First-principles data

Compound  Space group  experiment  Method  Result
monoclinic Cu2GeS3  Cc  -  r2SCAN  bulk modulus 82 GPa
orthorhombic germanium monosulfide  -  volume = 20.48 Å³/atom (diffraction)  r2SCAN  volume 22.1 Å³/atom
K2ZrGe2O7(001) surface  C2/c, no. 15  -  r2SCAN+rVV10  surface energy 1.20 J/m2
Ba6ZrO8 (barium zirconium oxide)  Fm-3m, no. 225  -  r2SCAN  shear modulus 41 GPa; Young's modulus 106 GPa